crystal & symmetry & case & theory & mean atomic volume [A^3/atom] & measured \\
\hline
μ-Nb$_7$Ni$_6$ & - & +3% biaxial strain in the (0001) plane & GGA-PBE & 15.1 & - \\
HfZr$_2$TiSi$_4$ & Pm, monoclinic & - & GGA-PBE & 17.0 & - \\
PdNi3Ag2Sn2 & Pm & -0.75% biaxial strain in the (010) plane & GGA-PBE & 15.5 & - \\
LuScTa$_2$O$_8$ & P2, monoclinic & -0.75% biaxial strain in the (001) plane & GGA-PBE & 12.1 & - \\
YSc$_2$Al$_3$N$_6$ & C2/m, monoclinic & - & GGA-PBE & 11.5 & - \\
NaTiSSe & Pmm2, orthorhombic & - & PET-OMat-S (machine-learned potential) & 27.1 & - \\
Sr$_2$HfZrO$_6$ & P4/m, tetragonal & - & GGA-PBEsol & 13.6 & - \\
SnSiO$_4$ & Cmmm, orthorhombic & +1.5% biaxial strain in the (001) plane & rigid-ion Morse (force field) & 10.3 & - \\
La$_5$Pb$_3$ & P6$_3$/mcm, hexagonal & - & PET-MAD-S 1.6 (machine-learned potential) & 35.2 & - \\
Li$_6$CoPb$_2$ & P$\bar{6}$2m, hexagonal & - & MACE-MPA-0 (machine-learned potential) & 19.1 & - \\
CuAu-ordered InGaSb2 & P-4m2 & - & PET-OMat-S (machine-learned potential) & 33.2 & - \\
HfGeSiO$_6$ & P2, monoclinic & - & GGA-PBEsol & 18.0 & - \\
CaLa$_4$HgSe$_8$ & I$\bar{4}$, tetragonal & - & PBE+D3(BJ) & 26.0 & - \\
Mg$_2$VO$_4$ & Fd$\bar{3}$m, cubic & - & DFT-LDA & 10.0 & - \\
Cu$_4$InAu$_3$Sn$_4$ & P4mm, tetragonal & -0.8% biaxial strain in the (001) plane & PET-OMAD-S (machine-learned potential) & 18.2 & - \\
TiSe$_2$O$_6$ & P2$_1$/c, monoclinic & -3% biaxial strain in the (100) plane & SevenNet-0 (machine-learned potential) & 14.6 & unstrained TiSe2O6 (P21/c): volume = 13.75 Å³/atom (diffraction) \\
Pb3HfTi2O9 & Cmmm & - & DFT-LDA & 12.4 & - \\
AuTlSe$_2$ & I$\bar{4}$m2, tetragonal & -0.5% biaxial strain in the (001) plane & optB88-vdW & 26.7 & - \\
ScB$_3$N$_4$ & P$\bar{6}$m2, hexagonal & - & DFT-LDA & 10.3 & - \\
Ge$_3$Sn & P$\bar{4}$m2, tetragonal & -2.4% uniaxial strain along [110] & PET-OMAD-S (machine-learned potential) & 25.4 & - \\
Pt3PdGeSi3 & Pm & +2% uniaxial strain along [100] & DFT-LDA & 15.0 & - \\
Sr$_2$TiNbO$_6$ & P4/mmm, tetragonal & - & GGA-PBE & 12.8 & - \\
BiSbSeTe2 & Cm & - & PBEsol+D3(BJ) & 29.1 & - \\
CaNiSnO$_4$ & Pnma, orthorhombic & - & PBE+U & 13.5 & - \\